First-principles data

DFT (r2SCAN) gives Sc2TaNb20S40 (space group P-1) an enthalpy of formation of -1.4 eV per atom.
r²SCAN+rVV10 gives SiOS (space group C2, monoclinic) an enthalpy of formation of -1.8 eV per atom.
r²SCAN+rVV10 gives In$_{8}$Al$_{4}$SbAs$_{11}$ (space group Pm, monoclinic) an enthalpy of formation of -0.4 eV per atom.
hybrid DFT (HSE06) gives ZrGe7O16 (space group C2) a net spin moment of 0.0 Bohr magnetons per atom.
DFT (r2SCAN) predicts that Zr$_{30}$In$_{5}$Bi$_{18}$O (space group P$\bar{3}$1m, trigonal) has an elastic shear modulus of 51 GPa and a modulus of elasticity in tension of 132 GPa.
DFT (r2SCAN) predicts that Zr$_{5}$RuSb$_{2}$ (space group I4/mcm, tetragonal) has a net spin moment of 0.0 Bohr magnetons per atom.
RPBE predicts that LiMgMnIn$_{12}$Ga$_{2}$As$_{16}$(111) surface (space group Fmm2, orthorhombic) (remark: relaxed again to a volume 8% larger than its try's) has an adsorption energy of atomic hydrogen at the GGA-RPBE level of -0.75 eV, a RPBE adsorption energy of OH of -0.33 eV and an E$_{ads}$(H) − E$_{ads}$(OH) (RPBE) of -0.42 eV.
hybrid DFT (HSE06) predicts that LiZnAlSb$_{2}$ (space group P$\bar{4}$m2, tetragonal) has an enthalpy of formation of -0.3 eV per atom.
DFT (r2SCAN) gives tungsten diboride (WB$_{2}$) (space group R$\bar{3}$m, rhombohedral) an elastic shear modulus of 257 GPa and a modulus of elasticity in tension of 610 GPa.
r²SCAN+U predicts that CuMn3O7 (space group P-1) has a theoretical band gap of 0.6 eV.
derived from HSE06, and from the study of doping limits (r²SCAN, against HSE06's band edges) predicts that MgGa$_{2}$SnN$_{4}$ (space group Pc, monoclinic) has an energy span from the hole-doping limit to the electron-doping limit of 0.95 eV.
DFT (r2SCAN) predicts that Al3O3(BO3) (space group Pm) has a net spin moment of 0.0 Bohr magnetons per atom.
r²SCAN+rVV10 predicts that Sc$_{2}$CI$_{2}$ (space group P$\bar{3}$m1, trigonal) has an enthalpy of formation of -1.1 eV per atom.
DFT (r2SCAN) gives Ag$_{2}$Si$_{2}$O$_{5}$ (space group Ccc2, orthorhombic) a volumetric mass density of 4.48 g/cm³, an energy above the convex hull of competing phases of 68 meV/atom and a cohesive energy of 5.25 eV per atom.
r²SCAN+rVV10 predicts that Rb4Gd2MgHfO8 (space group Cmcm) has a B$_{0}$ of 92 GPa.
PBEsol ΔSCF, scaled to measurement gives Cs$_{3}$Rb$_{3}$Sr$_{4}$Nb$_{2}$O$_{12}$ (space group C2/m, monoclinic) an estimated lowest 4f→5d absorption energy of Ce³⁺ of 2.31 eV.